Computed values

Formula	Symmetry	System	observed	Method	Remark	Result
ZnMg5O6	No. 12	(100) face, 6.3 Å thick	-	vdW-DF2	doubtful: it includes the strain energy of another functional's geometry	surface energy 0.91 J m⁻²
VNb2Ta3AsP5	No. 8	-	-	PBEsol	-	mean Nb–neighbor distance (6 nearest neighbors) 2.525 Å; mean V–neighbor distance (6 nearest neighbors) 2.443 Å
ZrWGe2Si2	Amm2	(010) surface, 9.5 Å film	-	r2SCAN+D3(BJ)	-	E_vac − E_F 3.91 eV
Cu	Fm-3m	neutral H interstitial, 27-atom cell	-	PBE	-	mean density of states in a window of roughly ±0.4 eV centred on E_F 0.294 states/eV per atom
Mn3Si	Fm-3m	-	volume 11.67 Å³/atom (diffraction)	PBEsol	doubtful	atomic volume 10.9 Å3/atom
Al2PSb	No. 160	(11-20) face, 6.2 Å thick	-	LDA	-	ionization potential 5.23 eV
B2CSe	-	sheet	-	PBE0@PBE	doubtful	CBM depth below vacuum 3.00 eV
Fe	Fm-3m	-	Fe (Im-3m): volume 11.77 Å³/atom (300 K, diffraction)	SevenNet-0 (machine-learned potential)	-	atomic volume 10.7 Å3/atom
In2SSe2	Cm	-	-	PBE+D3(BJ)	-	mean interlayer distance 9.305 Å
MoWS4	No. 8	-	-	PBE+D3(BJ)	-	formation enthalpy -0.98 eV/atom
PtZrHfS6	-	2D sheet	-	PBE	doubtful: the cell and its end members may not have kept one structure	alloy formation energy referenced to the corresponding HfPt2S6 and HfZr2S6 sheets 42.83 meV/atom
RuNi	-	(101) film, about 8 Å thick ({111} on the underlying cubic axes)	-	PBE+SOC	-	mean density of states in a window of roughly ±0.2 eV centred on E_F 1.534 states/eV per atom